* BeHgTe2 [I-42d]: an optimally tuned hybrid (PBE-based, with a spin-orbit correction) theoretical band gap indirectness (E_dir − Eg) from the optimally tuned hybrid 0.00 eV
* NbRhSi [Pnma]: r2SCAN cell volume per atom 14.6 Å³ per atom; vs experiment: volume = 14.48 Å³/atom (diffraction)